First-principles data

Crystal, Symmetry, Case, Method, Remark, Computed band-gap energy [eV], experimental value
tetragonal Sc2In3, P4/m, -, HISS, -, 0.00, -
monoclinic PbGe3STe3, Cm, -, HISS, -, 0.81, -
cubic Mg2Si, Fm-3m, "(311)-oriented surface, 22.9 Å film", r²SCAN, -, 0.22, "bulk Mg2Si (cubic, Fm-3m): band gap = 0.77 eV"
orthorhombic Y2Ni2Ga, Immm, "(100)-oriented surface, 4.1 Å film", vdW-DF-cx, -, 0.00, -
tetragonal LaY3Ag2, P4/mmm, "(110)-oriented surface, 10.1 Å film", vdW-DF3-opt1, -, 0.00, -
La6NbO12, R-3, "(10-11) surface, 13.2 Å film", HSE06, -, 0.00, -
orthorhombic MgYAl4, Immm, "(100)-oriented surface, 4.5 Å film", r2SCAN+rVV10, -, 0.00, -
Sr2BiI, -, "(11-20) surface slab, about 10 Å thick (on the ordered crystal's own axes), with P for the outermost Bi", r²SCAN, -, 1.48, -
tetragonal RhCo, I41/amd, "(101)-oriented surface, 13.0 Å film", HSE06, -, 0.00, -
orthorhombic B2PN, Amm2, -, LDA, -, 0.00, -
tetragonal Hg2Zn3S4Se, I-4m2, "(100)-oriented surface, 3.9 Å film", HSE06, -, 2.69, -
CaO3, -, "(010) surface slab, about 9 Å thick, with Se for the outermost O", HSE12s, -, 3.00, -
SrTeO4, -, "(100) surface slab, about 8 Å thick, with Se for the outermost O", HSE06, -, 1.87, -
tetragonal BeMg3S4, I-42m, -, evGW0@PBEsol, -, 5.08, -
Ni4Zn, -, "(110) film, about 12 Å thick ({210} on the underlying cubic axes), with Co for the outermost Ni", PBEsol, -, 0.00, -
rhombohedral LiSnS2, R-3m, -, rVV10, -, 0.00, -
monoclinic CdHgZn2S4, Cm, -, HSE06, -, 1.83, -
TiPtPd2, P4/mmm, -, r²SCAN, -, 0.00, -
tetragonal FeBi2, I4/mcm, "(101)-oriented surface, 4.4 Å film", HSE06, -, 0.00, -
orthorhombic Pb3O4, Pbam, "(100)-oriented surface, 10.2 Å film", HSE06, -, 2.38, "bulk Pb3O4 (red lead, P42/mbc): band gap = 2.14 eV"
Hf4Fe, I4/m, "(100) surface, 3.8 Å film", PBEsol+DMFT, -, 0.00, -
tetragonal Ca2LaY, P4mm, "(110)-oriented surface, 10.5 Å film", HSE12s+SOC, -, 0.00, -
tetragonal MnSn4Te5, I4, "(110)-oriented surface, 6.9 Å film", r²SCAN, not the ground state, 0.93, -
monoclinic ZnPSeS2, C2/m, -, rVV10, -, 1.35, -
FeZn, P4/mmm, "(110) surface, 10.7 Å film", HSE06, -, 0.00, -
monoclinic Ti8Ir2Ga, C2/m, "(100)-oriented surface, 11.3 Å film", HISS, -, 0.00, -
tetragonal FeIrPt6, I4/mmm, "(100)-oriented surface, 3.9 Å film", r²SCAN, -, 0.00, -
tetragonal CdZn3O4, I-42m, "(100)-oriented surface, 11.7 Å film", HSEsol, -, 1.18, "CdZn3O4 (alloy, P63mc): band gap = 2.46 eV (film, near-band-edge luminescence)"
Ti2Mo3, R-3m, "(11-20) surface, 6.6 Å film", HSE06, -, 0.00, -
Ti3Au5, P4/mmm, "(110) surface, 4.8 Å film", PBEsol+DMFT, -, 0.00, -
RhPtNiGa, F-43m, "(110) surface, 8.4 Å film", HSE06, -, 0.00, -
W2Sn2TeS7, P1, -, HSE06, -, 0.00, -